crystal & space group & system & lab value & theory & remark & result \\
\hline
Pt3CoSi4 & Pm & - & - & PET-OMat-S (machine-learned potential) & - & volume 14.4 Å³/atom \\
Mg4H7F & Amm2 & uniaxial [010] strain of -1% & - & DFT-PBEsol & - & lowest optical phonon at the zone centre (negative if imaginary) 123.9 cm⁻¹; mean electronic relative permittivity 3.660; long-wavelength refractive index (mean over directions) 1.913 \\
ScGe2SbTe5 & P3m1 & -1.2% biaxial strain in the (0001) plane & - & GW (G0W0 from PBE) & - & calculated smallest direct gap 0.573 eV \\
ordered Ta0.25Nb0.75O2 & Cmmm & +1.8% [010]/[100] shear strain & - & DFT (r2SCAN) & - & density of states within about 0.4 eV of the Fermi level 0.343 states/eV per atom; energy relative to the unstrained cell 0.541 meV/atom; shear stress 0.764 GPa \\
ZnSe & P4/nmm & -1.5% biaxial strain parallel to (001) & unstrained ZnSe (phase not stated): band gap 2.8 eV (77 K) & HSE06+D3(BJ) & - & calculated band gap 2.62 eV \\
ordered Na0.5Li0.5C & Imm2 & +3% biaxial strain parallel to (010) & - & PBE+D4 & - & volume 16.0 Å³/atom \\
ordered CdSe0.4Te0.6 & I-4m2 & - & - & mBJ & - & electron effective mass 0.15 m_e \\
ordered PbS0.4Se0.6 & R-3m & uniaxial [11-20] strain of +0.5% & - & PET-OMat-S (machine-learned potential) & - & volume 28.8 Å³/atom \\
beta-Mg3As2 & - & - & - & DFT (r2SCAN) & - & shear modulus (Hill average) 26.35 GPa; Young's modulus (Hill average) 68.74 GPa; elastic constant C11 109.1 GPa; elastic constant C12 50.09 GPa; elastic constant C13 27.61 GPa \\
ScVSiGe & Pmc21 & - & - & DFT (r2SCAN) & - & calculated band gap 0.00 eV \\
NaKNiF4 & I4mm & - & - & PET-OMat-S (machine-learned potential) & without LO-TO splitting & highest zone-center phonon 459 cm-1 \\
BiCl3 & P-3 & - & - & rev-vdW-DF2 & - & calculated band gap 3.20 eV \\
Zr2CrB2 & P4/mbm & - & - & PET-OMat-S (machine-learned potential) & not the ground state & volume 13.1 Å³/atom \\
MgZnAl4Te8 & F-43m & - & - & DFT-PBE & - & volume 28.8 Å³/atom \\
NbMoN2 & P-3m1 & - & - & PW91 & - & density of states within about 0.2 eV of the Fermi level 0.447 states/eV per atom \\
HgSnAsBi & R3m & - & - & DFT-PBE & - & density 7.106 g/cm³; mean distance to the nearest neighbour 2.766 Å; lattice constant a 4.583 Å; lattice constant c 23.24 Å; mean distance from the Sn site to its 4 nearest neighbours 2.848 Å \\
Li8VO6 & R-3 & - & - & DFT-PBEsol & - & lattice constant a 5.312 Å; lattice constant c 14.80 Å; density 2.789 g/cm³; mean distance to the nearest neighbour 1.908 Å; shortest distance from Li to its first shell of neighbours 1.871 Å; longest distance from Li to its first shell of neighbours 2.460 Å \\
TiMo3N4 & P2/m & -0.8% biaxial strain parallel to (001) & - & DFT-PBEsol & - & density of states within about 0.2 eV of the Fermi level 0.402 states/eV per atom; energy relative to the unstrained cell 3.023 meV/atom; mean in-plane stress, positive in tension -5.944 GPa \\
PAsO4 & Cmcm & - & - & HSEsol & - & calculated band gap 2.34 eV \\
InSbNAs & P3m1 & - & - & DFT-PBE & - & shear modulus (Hill average) 18.92 GPa; Young's modulus (Hill average) 51.59 GPa; elastic constant C11 89.79 GPa; elastic constant C12 68.01 GPa; elastic constant C13 34.36 GPa; elastic constant C33 113.8 GPa \\
Mg2PI & R3m & in the Mg2AsI lattice & - & GW (G0W0 from PBE) & - & calculated smallest direct gap 2.031 eV \\
HfZrGe2O8 & I-4 & -0.8% biaxial strain parallel to (001) & - & DFT-PBE & - & electron effective mass 0.77 m_e \\
MoN & P6_3/mmc & - & MoN (phase not stated): formation enthalpy -70 kJ/mol & DFT (r2SCAN) & doubtful: it includes the strain energy of another functional's geometry & formation energy -0.50 eV/atom \\
Li7AgO4 & P-43m & - & - & PBE+D3(BJ) & - & formation energy -1.61 eV/atom \\
ordered W0.5Mo0.5S2 & P-6m2 & pressurized to 1.5 GPa & W0.5Mo0.5S2 (alloy, P63/mmc) at ambient pressure: band gap 1.4 eV (photoluminescence at ambient conditions) & HSE06@PBE & - & calculated band gap 1.16 eV \\
ordered Ge0.9Si0.1 & I-4m2 & - & - & hybrid DFT (HSE06) & doubtful: the step to a band edge, which was taken from another method's bands, may not hold here & calculated smallest direct gap 0.922 eV \\
K2TaNbO6 & P4/mmm & - & KTa0.5Nb0.5O3 (alloy): band gap 3.6 eV & DFT-PBEsol & - & calculated band gap 1.76 eV \\
LaBiGa2O6 & I-42m & - & - & r2SCAN+rVV10 & - & volume 11.5 Å³/atom \\
TaVCo6 & P-6m2 & - & - & WC+SOC & - & density of states within about 0.2 eV of the Fermi level 0.919 states/eV per atom \\
Ta2Nb3C2N3 & Amm2 & - & - & SevenNet-0 (machine-learned potential) & - & formation energy -0.67 eV/atom \\
Hg2P3Cl & C2/c & -0.8% uniaxial strain along [100] & Hg2P3Cl (C2/c): a = 7.834, b = 8.844 Å (crystal structure refinement, on the paper's own axes) & DFT-PBEsol & - & lattice constant a 7.795 Å; lattice constant b 8.862 Å; lattice constant c 7.598 Å; density 6.781 g/cm³; mean distance to the nearest neighbour 2.409 Å; shortest distance from Hg to its first shell of neighbours 2.454 Å \\
MgSnO2 & P4mm & - & - & PBEsol+D3 & doubtful & hole mass (harmonic mean over directions) 1.662 m_e \\